* HoCu4Cd [F-43m]: r2SCAN meta-GGA enthalpy of formation -0.27 eV atom⁻¹
* ordered Mg0.25Zn0.75Te [P-4m2, tetragonal], V_Te^0, at the Te-rich extreme: r2SCAN+rVV10 ΔEf 3.53 eV
* Rb2GeS3 [C2/m]: r2SCAN meta-GGA density ρ 3.03 g/cm3, energy above the convex hull of competing phases -29 meV atom⁻¹, crystal binding energy relative to isolated atoms 3.49 eV atom⁻¹
* BaBr2O6 [C2/c, monoclinic]: HSE06 hybrid DFT theoretical band gap 6.17 eV
* chalcopyrite SnCdAs2: r2SCAN meta-GGA density ρ 5.57 g/cm3, crystal binding energy relative to isolated atoms 2.72 eV atom⁻¹, N(EF) 0.001 per eV per atom [experiment: density 5.716 g/cm³ (chalcopyrite, X-ray)]
* PdLaKO3 [Immm, orthorhombic]: r2SCAN, of the electrons alone, at long wavelengths double refraction 0.352, optical refractive index 2.167
* AlB2-type CaSi2(10-11) slab [P6/mmm, hexagonal]: r2SCAN meta-GGA WF 3.89 eV
* hexagonal FeGe [P6/mmm, hexagonal]: r2SCAN meta-GGA cell volume per atom 14.7 Å³ per atom [experiment: FeGe (P213): volume 12.89 Å³/atom (diffraction)]
* NiHfSi(101) slab [Pnma, orthorhombic]: the study of adsorption in HSE06 (starting from r2SCAN's structures) HSE06-calculated hydrogen adsorption energy ΔE_H -1.05 eV, HSE06-calculated sulfur adsorption energy ΔE_S -3.25 eV, E_ads(H) − E_ads(S) (HSE06) 2.20 eV
* Ni5Co5Fe2 [C2/m, monoclinic]: r2SCAN meta-GGA average formation energy E_f for a vacancy set 1.69 eV
* CrLaAsO [P4/nmm, tetragonal]: r2SCAN meta-GGA magnetic moment per atom 0.00 μ_B/atom
* half-Heusler BiPdLa(100) slab: r2SCAN meta-GGA γ_surf 0.82 J m-2
* Ta2Sr2O7 [Cmcm, orthorhombic]: r2SCAN+rVV10 incompressibility 141 GPa
* Rh3Ho2Si5(101) slab [Ibam, orthorhombic]: r2SCAN meta-GGA WF 4.24 eV
* Cd3BeSe4 [P-43m], interstitial B: r2SCAN+rVV10 (remark: may include the filling of a band) binding energy for single-B insertion -4.11 eV
* Mn3Cd2O8 [C2/m, monoclinic]: HSE06 hybrid DFT theoretical band gap 3.15 eV
* Al4HfC4 [P-3m1, trigonal], N as a dilute alloying solute: r2SCAN meta-GGA solution energy of N on the C site -3.43 eV, C-site substitutional solution enthalpy of N at solute saturation -0.55 eV, relaxation volume of N on the C site -3.7 Å3
* ordered In0.875Ga0.125As [P-4m2, tetragonal]: HSE06+D3 theoretical band gap 0.67 eV
* Nd2Ta2O7Cl2 [C2/m]: r2SCAN meta-GGA density ρ 7.23 g/cm3, energy above the convex hull of competing phases -16 meV atom⁻¹
* Ti3Y4GeO14(21-31) slab [R-3m, rhombohedral]: r2SCAN meta-GGA γ_surf 1.25 J m-2
* Hf4AlP [I422], (103) surface: r2SCAN+rVV10 γ_surf 2.54 J m-2
* Pd3Te8 [R-3], (10-11) surface: RPA, on RPBE's structures E_ads(H) from the RPA 0.41 eV
* Lu2Se [P6_3/mmc, hexagonal], non-spin-polarized: r2SCAN meta-GGA cell volume per atom 25.7 Å³ per atom
* GaPt7Ca2P3(118) slab [I-4m2, tetragonal]: r2SCAN meta-GGA γ_surf 1.19 J m-2
* Mn2Ca2As2O [C2/m, monoclinic]: r2SCAN meta-GGA enthalpy of formation -1.44 eV atom⁻¹
* Na [Im-3m, cubic]: r2SCAN meta-GGA cell volume per atom 37.7 Å³ per atom [experiment: volume 39.49 Å³/atom (293 K, diffraction)]
* NaScTiO4 [Pmc21]: r2SCAN+rVV10 enthalpy of formation -3.31 eV atom⁻¹
* Zn2TeSe [P-4m2], interstitial F: r2SCAN+rVV10 (remark: may include the filling of a band) binding energy for single-F insertion 2.07 eV
* Nb7B6C3(101) slab [Cmmm, orthorhombic]: r2SCAN meta-GGA γ_surf 2.27 J m-2
* GaPdTi6N2 [Fm-3m, cubic]: r2SCAN meta-GGA (remark: the magnetic order is undecided) magnetic moment per atom 0.17 μ_B/atom
* Tl2CdBr8 [C2/m], start: r²SCAN: GW (G0W0 from r2SCAN) theoretical band gap 2.70 eV
* Sn16In31TaS16 [P1, triclinic]: r2SCAN+rVV10 maximum local magnetic moment 0.80 Bohr magnetons, magnetization 0.00 T